Calculated properties

1. W3S2Se2Te2 [P3m1], P3m1 order with 4% unlike pairs: PET-OMAD-S+D3(BJ) (machine-learned potential) ΔH_f -0.49 eV/atom
2. tetragonal ordered Al0.5Ga0.5Te [P4/nmm, no. 129]: r2SCAN (remark: doubtful: the k-mesh, or the interpolation on it, may be too coarse) density of states within about 0.2 eV of the Fermi energy 0.407 states/eV per atom
3. orthorhombic NiPdZn10 [Imm2, no. 44]: PET-OMat-S (machine-learned potential) volume per atom 14.1 Å3/atom
4. Au2AgSn4 [R-3m], at 6 GPa: rMS-RPBEl density of states within about 0.2 eV of the Fermi energy 0.370 states/eV per atom
5. orthorhombic MnSn2TaO8 [Imm2, no. 44]: MACE-MPA-0 (machine-learned potential) volume per atom 12.1 Å3/atom
6. rhombohedral Rh4CoSi2 [R-3m, no. 166], parallel spins: r2SCAN (remark: doubtful) volume per atom 13.4 Å3/atom
7. Pd: MACE-MPA-0 (machine-learned potential) isotropic aggregate V_P 4.214 km/s, speed of sound (shear waves, polycrystal) 2.016 km/s, Debye temperature derived from elastic moduli 270.6 K [experimental value: longitudinal speed of sound = 4540 m/s (fcc, 293 K), transverse speed of sound = 1932 m/s (polycrystal, 293 K), Debye temperature = 275 K (from elastic constants, elastic constants extrapolated to 0 K)]
8. tetragonal Pb2SnZnS4 [P4/mmm, no. 123]: rSCAN volume per atom 24.0 Å3/atom
9. orthorhombic CoNiAl3 [Imm2, no. 44], biaxial ε_∥ = +1%, (100) plane: LDA density of states within about 0.2 eV of the Fermi energy 0.643 states/eV per atom
10. tetragonal Ir2AgZn5 [I4/mmm, no. 139], +1% uniaxial deformation along [100]: r2SCAN theoretical band gap 0.00 eV
11. tetragonal Hf4MnPd3 [P4/mmm, no. 123]: BEEF-vdW density of states within about 0.2 eV of the Fermi energy 0.835 states/eV per atom
12. C20H28Se4 [P-1], on the lattice of C20H28S4: TM hole eff. mass (directional harmonic avg.) 1.233 m_0
13. rhombohedral NaSbSeTe [R3m, no. 160]: HSE06 ΔH_f -0.58 eV/atom
14. tetragonal perovskite PbTiO3, +0.75% [110]/[001] shear strain: HSE06 (remark: doubtful) CBM effective mass 1.02 m_0
15. orthorhombic CsRb3P2Br10 [Pmm2, no. 25]: PBEsol theoretical direct band gap 2.457 eV
16. monoclinic C14H24N2NiO15P4 [C2/c, no. 15], at 1 GPa: LDA+U maximum spin magnetic moment on a single atom 1.718 μB